{"compound": "rhombohedral Pt2RhRu7", "space_group": "R3m, rhombohedral", "method": "r2SCAN meta-GGA", "compression modulus [GPa]": 314}
{"compound": "orthorhombic Ti4ScN5", "space_group": "Immm, orthorhombic", "system": "(010) surface", "method": "r2SCAN meta-GGA", "adsorption energy of intact H2O (r²SCAN) [eV]": -0.63}
{"compound": "CoMn3MoN5", "space_group": "P63mc", "method": "r2SCAN meta-GGA", "maximum local moment m_max [μ_B]": 3.54, "volume magnetization μ0M [T]": 0.00, "magnitude of the spin polarisation of the Fermi-level density of states [%]": 0.00, "FM stabilisation energy against the most favourable competing order [meV per magnetic atom]": -125}
{"compound": "FeAlO3", "space_group": "C2/m", "method": "r2SCAN+U", "volume [Å3/atom]": 10, "measured": "FeAlO3 (Pna21): volume 9.82 Å³/atom (30 K, diffraction)"}
{"compound": "rhombohedral Al2CaTe2S2", "space_group": "R-3m, rhombohedral", "method": "the study of doping limits (r2SCAN+rVV10, against HSE06's band edges)", "VBM-referenced Fermi energy at the hole-doping limit [eV]": 1.26, "n-type doping limit below the conduction band minimum [eV]": -0.09, "larger of the n-type and p-type doping limits [eV]": 1.26}
{"compound": "Zn5Re2N8", "space_group": "P-42m", "method": "r2SCAN meta-GGA", "volume [Å3/atom]": 13}
{"compound": "orthorhombic Mg2CuLiRb2Te4", "space_group": "C222, orthorhombic", "method": "r2SCAN+rVV10", "shear modulus [GPa]": 13, "Young modulus [GPa]": 34}
{"compound": "monoclinic Ca3BaN2F2", "space_group": "P2/c, monoclinic", "method": "DD-RSH-CAM", "calculated DD-RSH-CAM band gap [eV]": 3.62}
{"compound": "SrNb2Se4", "space_group": "Pbcm", "method": "r2SCAN+rVV10", "mass density [g/cm^3]": 5.88, "decomposition energy (negative if stable) [meV/atom]": 23, "E_coh [eV/atom]": 5.16}
{"compound": "tetragonal AlInAg2Te4", "space_group": "I-42m, tetragonal", "method": "HSE06+D3", "calculated band-gap energy [eV]": 1.1}
{"compound": "Sr2GaSbO6", "space_group": "I4/m", "method": "r2SCAN meta-GGA", "magnetic moment [Bohr magnetons per atom]": 0.0}
{"compound": "Ca2NF", "space_group": "Pnma", "method": "revTPSS", "magnetic moment [Bohr magnetons per atom]": 0.0}
{"compound": "monoclinic Hf5Th3Ca2N10", "space_group": "C2/m, monoclinic", "system": "ISPIN = 1", "method": "r2SCAN meta-GGA", "volume [Å3/atom]": 14}
{"compound": "cubic NbZr3O", "space_group": "Pm-3m, cubic", "method": "r2SCAN meta-GGA", "formation energy from the elements [eV/atom]": -1.1}
{"compound": "monoclinic CoRb2Te3O12", "space_group": "C2/m, monoclinic", "system": "neutral vacant oxygen site, in the oxygen-rich limit", "method": "r2SCAN+U", "energy of formation [eV]": 1.6}
{"compound": "Lu3Cu2ZnN", "space_group": "Fd-3m", "method": "r2SCAN meta-GGA", "compression modulus [GPa]": 110}
{"compound": "tetragonal TaScSi2O8", "space_group": "I-4m2, tetragonal", "method": "r2SCAN meta-GGA", "self-trapping energy EST of a hole [eV]": 0.37, "hole polaron level depth (ε_pol − E_VBM) [eV]": 1.30}
{"compound": "cubic PbCa7O8", "space_group": "Fm-3m, cubic", "method": "r2SCAN meta-GGA", "volume [Å3/atom]": 14}
{"compound": "cubic Rh4Sc3YTe4", "space_group": "P-43m, cubic", "method": "r2SCAN+rVV10", "magnetic moment [Bohr magnetons per atom]": 0.0}
{"compound": "triclinic Pb12O17", "space_group": "P-1, triclinic", "method": "r2SCAN meta-GGA", "volume [Å3/atom]": 16}
{"compound": "tetragonal Ta2MgN4", "space_group": "P4122, tetragonal", "method": "HSEsol", "volume [Å3/atom]": 12}
{"compound": "triclinic Mo5VBa6O24", "space_group": "P-1, triclinic", "method": "r2SCAN+U", "volume [Å3/atom]": 17}
{"compound": "hexagonal Al3BC", "space_group": "P63cm, hexagonal", "method": "HSE06 hybrid DFT", "B (HSE06) [GPa]": 154, "shear modulus (HSE06) [GPa]": 139, "HSE06 Young's modulus [GPa]": 320}
{"compound": "tetragonal Ru2BaAs2", "space_group": "P4/nmm, tetragonal", "method": "r2SCAN meta-GGA", "compression modulus [GPa]": 88}